r2SCAN meta-GGA gives a (110) film of TiFe (about 8 Å thick, with Co for the outermost Fe) a work function of 4.47 eV.

r2SCAN meta-GGA predicts that orthorhombic GaAlIn₂PAs₃ (Pmm2) has an energy of mixing from In2Ga2PAs3 and In2Al2PAs3 in the Pmm2 structure of 4.568 meV/atom.

DFT (PBE) predicts that the (110) face of tetragonal PtCo₂Fe₃ (P4/mmm) (3.9 Å thick film) has a surface energy of 2.15 J/m².

r2SCAN+D3(BJ) gives Cl_Se (site 2 of 3) in monoclinic Sb₄SSe₃I₄ (Pm) (1 of 6 replaced) (remark: doubtful: it includes the strain energy of another functional's geometry) a substitution energy of 0.45 eV.

DFT (PBE) gives the (101̄0) face of trigonal AlGa₅N₆ (P31m) (9.6 Å thick film) an ionization potential of 5.89 eV.

HSE06@PBE gives wurtzite gallium arsenide a calculated band gap of 0.75 eV. Experimentally, GaAs (F-43m) has a band gap of 1.4 eV (300 K).

DFT (PBE) gives orthorhombic titanium dioxide (Pnma) a volume of 17.0 Å³ per atom. In experiments on TiO2 (P42/mnm), the volume is 10.38 Å³/atom (diffraction).

DFT (PBEsol) gives the (112̄0) face of rhombohedral V₂CO (R3̄m) (5.9 Å thick film) a surface energy of 2.55 J/m².

PBE+rVV10L predicts that P_O (3-fold site) in orthorhombic hafnium oxide (Pca2₁) (1 of 16 replaced) (remark: doubtful: it includes the strain energy of another functional's geometry) has a substitution energy of 8.22 eV.

WC predicts that orthorhombic Ti₂Zr₂HfN₅ (Immm) (remark: doubtful: it includes the strain energy of another functional's geometry) has an energy of mixing from HfZr4N5 and HfTi4N5 in the Immm structure of 38.84 meV/atom.

r2SCAN meta-GGA predicts that monoclinic magnesium metavanadate (C2/m) has a formation energy of -2.69 eV per atom. In the lab, it shows a formation enthalpy of -2200 kJ/mol (298 K, Kubaschewski's thermochemical tables).

PET-OMat-S (machine-learned potential) predicts that B substituting for C (next to 2 Hf and 4 Ta) in HfTaC2 (P4/mmm) (1 in 16) has a substitution energy of 0.25 eV.

DFT (PBEsol) gives orthorhombic NiTiGeSi (Pmn2₁) a formation energy of -0.49 eV per atom.

DFT (PBE) gives orthorhombic Ag₃CuNi₂ (Amm2) a volume of 14.6 Å³ per atom.

DFT (PBE) gives the (112̄0) face of hexagonal tungsten mononitride (P6̄m2) (10.0 Å thick film) a density of states within about 0.2 eV of the Fermi level of 0.449 states/eV per atom.

DFT (PBE) predicts that tetragonal Al₂NaKTe₄ (I422) has a formation energy of -0.74 eV per atom.